First-principles data

monoclinic Na2ZnSiS4 (space group Pc, no. 7); r2SCAN+rVV10; magnetic moment 0.00 μB per atom
tetragonal Pa(BH4)4 (space group I-42m, no. 121); r2SCAN+rVV10 (remark: the magnetic order is undecided); highest magnetic moment on any atom 0.82 μB; μ_0M_s 0.08 T
tetragonal Cs4ThO4 (cesium thorium oxide) (space group I4/mmm, no. 139); r²SCAN; E_f -2.06 eV/atom
monoclinic NaNbV2O6 (sodium niobium vanadium oxide) (space group C2/m, no. 12); r2SCAN+U; ρ 4.35 g/cm^3; ΔE vs. competing phases 44 meV per atom
tetragonal KEuMn2O6 (potassium europium manganese oxide) (space group P4/mmm, no. 123); r²SCAN; E_f -2.29 eV/atom
tetragonal KPb2Br5 (potassium lead bromide) (space group I4/mcm, no. 140); r2SCAN+rVV10; magnetic moment 0.00 μB per atom
trigonal MoHg2P2S2 (space group P-3m1, no. 164); r2SCAN+rVV10; magnetic moment 0.00 μB per atom
orthorhombic CsCu2Br3 (cesium copper bromide) (space group Cmcm, no. 63); PBE; cell volume per atom 31.3 Å³/atom [expt.: volume 29.52 Å³/atom (diffraction)]
Pb3IF5 (space group Cmcm); PBE; ρ 7.49 g/cm^3; ΔE vs. competing phases 50 meV per atom; energy of cohesion 3.81 eV/atom
rhombohedral TlNdS2 (thallium neodymium sulfide) (space group R-3m, no. 166); r²SCAN; ρ 6.08 g/cm^3; ΔE vs. competing phases -13 meV per atom
monoclinic V4O7(OH) (space group Pm, no. 6); r²SCAN; modulus of rigidity (G) 115 GPa; Young's modulus 290 GPa
CsCl-type ScAl; r²SCAN; E_f -0.47 eV/atom
AcNiO3 (space group Pm-3m); r²SCAN; ρ 9.40 g/cm^3; ΔE vs. competing phases -132 meV per atom; energy of cohesion 5.82 eV/atom; DOS at E_F 0.11 per eV per atom
monoclinic NaAsS2 (space group P21/c, no. 14); PBE; E_f -0.61 eV/atom
hexagonal Hf2Be4O (hafnium beryllium oxide) (space group P-6m2, no. 187); r²SCAN; incompressibility 143 GPa
orthorhombic Cu2MnO4 (copper manganese oxide) (space group Imma, no. 74); r²SCAN; magnetic moment 0.14 μB per atom